rVV10 run on MgMnSi (space group P4/nmm, no. 129) finished: heat of formation = -0.19 eV atom⁻¹
PBEsol run on Pd₄In₃Sn₂ (space group C2/m, no. 12) finished: heat of formation = -0.41 eV atom⁻¹
PBEsol run on Ru3PtAl4 (space group R-3m) finished: heat of formation = -0.82 eV atom⁻¹
MACE-MPA-0 (machine-learned potential) run on PdPb₄ (space group Ccce, no. 68) finished: heat of formation = -0.12 eV atom⁻¹
MACE-MPA-0 (machine-learned potential) run on GdZnSi (space group P6̄m2, no. 187) finished: heat of formation = -0.64 eV atom⁻¹
r2SCAN run on Zr2MnIr2NiAl2 (space group P-4m2) finished: heat of formation = -0.72 eV atom⁻¹
HSE06 run on Ru₆Ga₅P (space group Immm, no. 71) finished: heat of formation = -0.51 eV atom⁻¹
HSE06 run on Ga₂TeSe₂ (space group P1, no. 1) finished: heat of formation = -0.60 eV atom⁻¹
LAK run on GaBSi4P2 (space group I-4) (remark: doubtful: it includes the strain energy of another functional's geometry) finished: heat of formation = -0.04 eV atom⁻¹
HSE06 run on Sn4Pb2STe5 (space group P3m1) (remark: doubtful: it includes the strain energy of another functional's geometry) finished: heat of formation = -0.34 eV atom⁻¹
vdW-DF-cx run on Co2Al (space group P63/mmc) (remark: doubtful: it includes the strain energy of another functional's geometry) finished: heat of formation = -0.19 eV atom⁻¹
revTPSS run on LiAlZr₂O₆ (space group Pmm2, no. 25) (remark: doubtful: it includes the strain energy of another functional's geometry) finished: heat of formation = -2.80 eV atom⁻¹
PET-OMat-S (machine-learned potential) run on LiS (space group P6₃/mmc, no. 194) finished: heat of formation = -0.95 eV atom⁻¹
rVV10 run on BeS (space group P42/mnm) (remark: doubtful: it includes the strain energy of another functional's geometry) finished: heat of formation = -1.15 eV atom⁻¹ [measured: BeS (F-43m): formation enthalpy -234.3 kJ/mol (298 K)]
PET-OMAD-S (machine-learned potential) run on Cu₂HgPbS₂Te₂ (space group Fmm2, no. 42) finished: heat of formation = -0.12 eV atom⁻¹
r2SCAN run on Ge₃Si₂C (space group P3m1, no. 156) finished: heat of formation = 0.39 eV atom⁻¹
HSE06 run on RbK₅P₂ (space group P3m1, no. 156) finished: heat of formation = -0.22 eV atom⁻¹
r2SCAN run on Sr₉Te₂SeC₉ (space group P6̄2m, no. 189) finished: heat of formation = -0.70 eV atom⁻¹
PBEsol run on USb₂ (space group P4/nmm, no. 129) finished: heat of formation = -0.20 eV atom⁻¹ [measured: formation enthalpy -175.7 kJ/mol (298.15 K, National Bureau of Standards evaluation of thermochemical data)]
r2SCAN run on Li3MgW2Pd18 (space group I4mm) finished: heat of formation = -0.23 eV atom⁻¹
LDA run on VWMoMn (space group P4₂/mmc, no. 131) (remark: doubtful: it includes the strain energy of another functional's geometry) finished: heat of formation = -0.07 eV atom⁻¹
PBEsol run on HgIn₄Bi₄Te (space group R3m, no. 160) finished: heat of formation = 0.02 eV atom⁻¹
SevenNet-0 (machine-learned potential) run on CaMgZn₂Al₂ (space group P3̄m1, no. 164) finished: heat of formation = -0.22 eV atom⁻¹
r2SCAN run on PdAg₂CuIn₂ (space group P3m1, no. 156) finished: heat of formation = -0.14 eV atom⁻¹